{"compound": "C24H42As2Cl2Pt", "space_group": "P-1", "method": "r2SCAN+rVV10", "calculated band-gap energy [eV]": 2.86}
{"compound": "HfMgPt4Si2", "space_group": "Amm2", "method": "DFT-r2SCAN", "calculated band-gap energy [eV]": 0.00}
{"compound": "O56P16Ta7", "space_group": "P-1", "method": "DFT-HSE06", "calculated band-gap energy [eV]": 0.13}
{"compound": "As2CaHf", "space_group": "R-3m", "method": "DFT-r2SCAN", "calculated band-gap energy [eV]": 0.00}
{"compound": "Cs2Cd3Br8", "space_group": "C2/m", "method": "r2SCAN+rVV10", "calculated band-gap energy [eV]": 3.47}
{"compound": "CuF5K2", "space_group": "P4/mmm", "method": "DFT-HSE06", "calculated band-gap energy [eV]": 3.63}
{"compound": "N2S2SeY4", "space_group": "C2/m", "method": "DFT-HSE06", "calculated band-gap energy [eV]": 2.27}
{"compound": "F4MoNa", "space_group": "P21/c", "method": "DFT-HSE06", "calculated band-gap energy [eV]": 4.05}
{"compound": "Dion–Jacobson layered perovskite Ba2CsNb3O10", "method": "DFT-HSE06", "calculated band-gap energy [eV]": 2.77, "experiment": "optical gap = 3.25 eV (with about 10% of Ba₃Nb₅O₁₅ in the sample, at an unstated temperature, by diffuse reflectance, on a powder)"}
{"compound": "HoK2O8PW", "space_group": "Ibca", "method": "DFT-r2SCAN", "remark": "4f levels left out", "calculated band-gap energy [eV]": 5.06}
{"compound": "BaFe2O14P4", "space_group": "P-1", "method": "DFT-HSE06", "calculated band-gap energy [eV]": 4.15}
{"compound": "Sr3Ag3In", "space_group": "C2/m", "method": "DFT-r2SCAN", "calculated band-gap energy [eV]": 0.00}
{"compound": "Bi2InTe4", "space_group": "R-3m", "method": "r2SCAN+rVV10", "calculated band-gap energy [eV]": 0.00}
{"compound": "SrTe4Y2", "space_group": "Pnma", "method": "DFT-HSE06", "calculated band-gap energy [eV]": 1.45}
{"compound": "KBe2PuCl8", "space_group": "R-3", "method": "DFT-HSE06", "calculated band-gap energy [eV]": 3.61}
{"compound": "I6NpRb2", "space_group": "R-3", "method": "DFT-HSE06", "calculated band-gap energy [eV]": 2.22}
{"compound": "F6KRe", "space_group": "R-3m", "method": "DFT-r2SCAN", "calculated band-gap energy [eV]": 0.31}
{"compound": "C2GeTa4Zn", "space_group": "P-6m2", "method": "DFT-r2SCAN", "calculated band-gap energy [eV]": 0.00}
{"compound": "Ag2CO3 (disilver carbonate)", "space_group": "C2/c", "method": "DFT-HSE06", "calculated band-gap energy [eV]": 2.09, "experiment": "Ag2CO3 (monoclinic, P21/m): band gap = 2.5 eV"}
{"compound": "NNbPtTi2", "space_group": "P4/mmm", "method": "DFT-r2SCAN", "calculated band-gap energy [eV]": 0.00}
{"compound": "Bi2CdO6Zr", "space_group": "R3", "method": "DFT-HSE06", "calculated band-gap energy [eV]": 4.14}
{"compound": "F8Li2SrU", "space_group": "I-4", "method": "r2SCAN+U", "calculated band-gap energy [eV]": 1.85}
{"compound": "Hf3O8Ti", "space_group": "P-1", "method": "GW (G₀W₀@r2SCAN)", "calculated band-gap energy [eV]": 4.89}
{"compound": "CuLaS2", "space_group": "P21/c", "method": "DFT-HSE06", "calculated band-gap energy [eV]": 2.19}
{"compound": "BGa2O6Y", "space_group": "C2/c", "method": "DFT-HSE06", "calculated band-gap energy [eV]": 5.37}
{"compound": "BeCsSe3Tm", "space_group": "P21/m", "method": "DFT-HSE06", "remark": "4f levels left out", "calculated band-gap energy [eV]": 2.89}
{"compound": "BiCeSe4Tl2", "space_group": "P2/m", "method": "DFT-HSE06", "calculated band-gap energy [eV]": 1.00}
{"compound": "La4Ti3O12", "space_group": "P-1", "method": "DFT-HSE06", "calculated band-gap energy [eV]": 3.44, "experiment": "La4Ti3O12 (R-3): band gap = 3.9 eV (powder, diffuse reflectance)"}
{"compound": "AsBiIr", "space_group": "P21/c", "method": "DFT-r2SCAN", "calculated band-gap energy [eV]": 0.19}
{"compound": "Hf2Ni4ZnAl", "space_group": "P-3m1", "method": "DFT-r2SCAN", "calculated band-gap energy [eV]": 0.00}
{"compound": "Fe13Zn3", "space_group": "Amm2", "method": "DFT-r2SCAN", "calculated band-gap energy [eV]": 0.00}
{"compound": "Cu3Au2Si", "space_group": "Cm", "method": "DFT-r2SCAN", "calculated band-gap energy [eV]": 0.00}